Calculations on the (11-20) surface of Fe2Al (space group P-3m1) (slab: large) with r2SCAN yield a meta-GGA (r2SCAN) adsorption energy for *H of -0.85 eV, a CH3 adsorption energy (r2SCAN) of 0.21 eV and a difference in adsorption energy (H minus CH3) at the r2SCAN level of -1.06 eV.
Calculations on Ba4 O16 Pd1 Sn11 (space group Pm) with r2SCAN yield a mass per unit volume of 5.94 g/cm³, an energy above the convex hull of competing phases of 184 meV atom⁻¹ and a cohesion energy of 4.66 eV per atom.
Calculations on Ca2 Hf1 O4 (space group Pbca) with HSE06 yield a calculated min. direct gap of 6.18 eV.
With r2SCAN+rVV10, we obtain for the (100) surface of Hg3 Te4 Zn1 (space group P-43m) a depth of the valence band maximum below the vacuum level in semilocal DFT of 4.91 eV and an electron affinity at the semilocal level of 4.75 eV.
With r2SCAN, we obtain for Ba2CaPt4Bi4 (space group Immm) a mass per unit volume of 10.31 g/cm³, a cohesion energy of 4.17 eV per atom and a DOS at the Fermi level of 0.334 per eV per atom.
Calculations on the (221) surface of Ir1 Mo1 Ti2 (space group Fm-3m) with r2SCAN yield a surface energy σ of 2.9 J m-2.
With r2SCAN+rVV10, we obtain for Ag1 Rh2 Zn3 (space group Cmmm) an elongation ratio of the Wulff shape of 1.01, a flatness of the crystal's equilibrium form of 1.06, a weighted surface energy γ̄ (Wulff shape) of 1.953 J m-2, a 5 nm particle formation energy of -0.164 eV per atom and an equilibrium crystal shape (ECS) sphericity Ψ of 0.96.
With HSE06 with spin-orbit coupling where it matters, over all directions, we obtain for delafossite AgAlO2 (space group R-3m) a CBM effective mass of 0.54 m_0.
With r2SCAN+rVV10, we obtain for La1 Sn2 (space group Cmcm) a total magnetic moment per atom of 0.0 Bohr magnetons per atom.
With r2SCAN+rVV10, we obtain for Lu1 O3 Y1 (space group Pnma) a mass per unit volume of 7.76 g/cm³, an energy above the convex hull of competing phases of 64 meV atom⁻¹ and a cohesion energy of 7.35 eV per atom.
With r2SCAN+rVV10, we obtain for α-B (space group R-3m) a cell volume per atom of 7 Å³/atom. Measurements on B (R-3m) find a volume of 7.32 Å³/atom (diffraction).
Calculations on Au2 Ca1 Y3 (space group Pmc21) with r2SCAN yield a mass per unit volume of 7.21 g/cm³, an energy above the convex hull of competing phases of 14 meV atom⁻¹, a cohesion energy of 4.23 eV per atom and a DOS at the Fermi level of 0.85 per eV per atom.
Calculations on the (001) surface of Pb1 Se2 (space group I4/mcm) with r2SCAN (remark: on (001), C next to Pb, H to Se) yield a dissociation barrier of adsorbed CH4 (r2SCAN) of 2.51 eV, a kinetic barrier to dissociative adsorption of CH4 gas with the r2SCAN meta-GGA of 2.433 eV and a r2SCAN transition-state energy for CH4 dissociation of 2.43 eV.
With r2SCAN, we obtain for Au2 Cd1 Mg3 (space group P-3m1) a ΔH_f of -0.5 eV per atom.
Calculations on Ti2ON2 (space group P1) with HSE06 with spin-orbit coupling where it matters, over all directions yield a CBM effective mass of 0.82 m_0.
With r2SCAN, we obtain for N8 Nb8 O24 Sn1 Sr15 (space group Cm) a mass per unit volume of 5.32 g/cm³, an energy above the convex hull of competing phases of 34 meV atom⁻¹ and a cohesion energy of 5.96 eV per atom.
Calculations on CaMnSi2O6 (space group C2/c) with HSE06 yield a calculated min. direct gap of 4.85 eV.
Calculations on Nb1 O4 Sn1 (space group C2/c) with r2SCAN yield a self-trapping energy of the electron polaron of 0.29 eV and an electron polaron level below the CBM of 0.93 eV.
With r2SCAN, we obtain for CaNi6Ge4 (space group P-6m2) a mass per unit volume of 7.64 g/cm³, an energy above the convex hull of competing phases of 2 meV atom⁻¹, a cohesion energy of 4.52 eV per atom and a DOS at the Fermi level of 0.43 per eV per atom.
Calculations on Ca8 O40 Si1 Ti15 (space group Cm) with r2SCANh yield a mass per unit volume of 3.51 g/cm³ and an energy above the convex hull of competing phases of 44 meV atom⁻¹.
Calculations on YCu3Cr4O12 (space group Im-3) with r2SCAN+rVV10 yield a maximum local magnetic moment of 2.06 μ_B, a saturation magnetic polarisation J_s of 0.00 T and a magnetic energy difference ΔE = E_other − E_FM (lowest-energy other order) of -36 meV per magnetic atom.
With the study of adsorption in HSE06 (starting from r2SCAN's structures), we obtain for the (001) surface of Ti2Nb3B6 (space group Amm2) a ΔE_H* (HSE06) of -1.18 eV.
With HSE06, we obtain for Bi2 Ca3 O1 (space group Cmcm) a calculated bandgap energy of 0.0 eV.
Calculations on the Ga_{i} defect in Bi3 Sb1 Te6 (space group P21/m) with the study of a defect (r2SCAN+rVV10, against HSE06's band edges) yield an E_form (mid-gap Fermi level, growth conditions favoring the defect) of 0.33 eV and an interstitial E_f at E_F = E_g/2 (elemental chemical potential) of -0.30 eV.